Simulation summary

tetragonal intermetallic Ti₈In in I4/mmm | GGA-PBEsol | volume per atom: 17.1 A^3/atom
monoclinic intermetallic Fe₂Ir₄Pt₃ in C2/m | GGA-PBEsol (remark: not the ground state) | volume per atom: 13.8 A^3/atom
hexagonal hafnium cobalt selenide (Hf₆CoSe₂) in P-62m | rVV10 | formation energy per atom: -0.53 eV/atom
tetragonal strontium gold antimonide (Sr₄Au₃Sb) in I4/mmm | r²SCAN | lowest optical-branch frequency at the BZ center (negative for an imaginary mode): 34.74 cm⁻¹
rhombohedral NbMo₃C₂N₂ in R-3m | r²SCAN | density of states within about 0.2 eV of the Fermi energy: 0.548 states/eV per atom
orthorhombic intermetallic PtIrCu₂Al₂ in Fmm2 | DFT-LDA | density of states within about 0.2 eV of the Fermi energy: 0.489 states/eV per atom
monoclinic intermetallic Hf₃Ni₄Zn₂ in C2/m | HSE | density of states within about 0.2 eV of the Fermi energy: 0.448 states/eV per atom
PoBiBr in P3m1, +1% uniaxial strain along [11-20] | r²SCAN+D3(BJ) | effective mass of electrons: 0.14 m_e
C7H6ClN3O4S2 in P1, +0.5% biaxial strain in the (001) plane | rVV10 (remark: doubtful: the k-points may have missed a band edge, or a crossing of bands) | effective mass of electrons: 4.22 m_e
UCoGa5 in P4/mmm, +0.5% biaxial strain in the (001) plane | HSE | volume per atom: 16.7 A^3/atom [expt.: unstrained UCoGa5 (P4/mmm): volume = 17.24 Å³/atom (diffraction)]
cubic potassium tantalum aluminum oxide (K₂TaAlO₆) in Fm-3m | r²SCAN | cell parameter a: 7.810 Å | density ρ: 5.328 g/cm^3 | mean nearest-neighbour (NN) spacing: 2.092 Å | shortest K–neighbor distance in the first coordination shell: 2.761 Å | longest K bond length in the first coordination shell: 2.761 Å
cubic AgLaKFrCl₆ in F-43m | PET-MAD-S 1.6 (machine-learned potential) | volume per atom: 32.5 A^3/atom
monoclinic SbAs₅S₃Se₆ in Cm, +3% uniaxial strain along [100], other dimensions held | rev-vdW-DF2 | strain energy: 5.957 meV per atom | axial stress under uniaxial loading (tensile positive): 2.446 GPa
tetragonal sodium calcium iridium hydride (NaCaIrH₆) in I-4m2 | DFT-LDA | volume per atom: 9.6 A^3/atom
titanite-type CaGe2O5 in C2/c, +5.4% shear strain between [100] and [010] | rigid-ion Morse (force field) | strain energy: 6.173 meV per atom | shear stress component: 3.050 GPa
In2Ga4Te3S3 in Cm, +2.25% shear strain between [010] and [001] | HSE06+D3(BJ) | theoretical E_g^dir: 1.869 eV
rhombohedral intermetallic Sc₂AlCo₃ in R-3m | AM05 | volume per atom: 13.7 A^3/atom
Ba3Sr2ZnO6 in C2 | r²SCAN | effective mass of electrons: 0.37 m_e
monoclinic Mn₂GeCl₆ in C2/m, spins parallel | r²SCAN+rVV10 | volume per atom: 23.6 A^3/atom
orthorhombic tantalum niobium tungsten selenide (Ta₂NbWSe₈) in Pmm2, +4.5% biaxial strain in the (010) plane | r²SCAN+rVV10 | longest Ta bond length in the first coordination shell: 2.650 Å | (010) out-of-plane strain: -1.742 %
Pb2Y2ZnW2O12 in R-3 | MACE-MPA-0+D3(BJ) (machine-learned potential) | lowest optical-branch frequency at the BZ center (negative for an imaginary mode): 55.57 cm⁻¹
tetragonal yttrium nickel silicide (YNi₄Si₆) in I-42m, on the lattice of YRu4Si6 | rev-vdW-DF2 | density of states within about 0.4 eV of the Fermi energy: 0.476 states/eV per atom
rhombohedral MgHg₃STe₃ in R3m | r²SCAN | volume per atom: 32.7 A^3/atom
LuNbN2 in P63/mmc | HSE (remark: doubtful: it includes the strain energy of another functional's geometry) | formation energy per atom: -1.66 eV/atom
B2 CoFe | r²SCAN | density ρ: 8.338 g/cm^3 | mean nearest-neighbour (NN) spacing: 2.458 Å | cell parameter a: 2.838 Å | average nearest-neighbor distance at the 12-coordinate Fe site: 2.585 Å [expt.: density = 8.23 g/cm³ (wairauite, calculated from X-ray cell), a = 2.855 Å (CsCl type (B2))]
orthorhombic lead cadmium tin sulfide (Pb₂CdSnS₄) in Imm2 | GGA-PBEsol | density of states within about 0.4 eV of the Fermi energy: 0.071 states/eV per atom | energy difference ΔE with respect to the P4mm ordered configuration: 5.386 meV per atom
trigonal tin tantalum molybdenum sulfide (SnTaMoS₆) in P3m1, at 3 GPa | r²SCAN | density of states within about 0.2 eV of the Fermi energy: 0.317 states/eV per atom
tetragonal rubidium silver bromide (Rb₂AgBr₇) in I4/mmm | GW (G0W0 from PBE) | theoretical bandgap: 1.68 eV
monoclinic strontium titanium oxide (SrTi₃O₇) in P2₁/m | GGA-PBEsol | volume per atom: 12.1 A^3/atom
orthorhombic calcium scandium copper sulfide (CaScCuS₃) in Cmcm | RS-DDH | theoretical bandgap: 1.83 eV
monoclinic Ru₃FeSc₂C₂P₂ in Cm, -0.8% biaxial strain in the (100) plane | GGA-PBEsol | density of states within about 0.2 eV of the Fermi energy: 0.402 states/eV per atom | strain energy: 1.456 meV per atom | average in-plane stress (tensile positive): -2.063 GPa
triclinic C₁₁H₁₅CuCl₂N₂O₂ in P1 | DFT-LDA | theoretical bandgap: 0.55 eV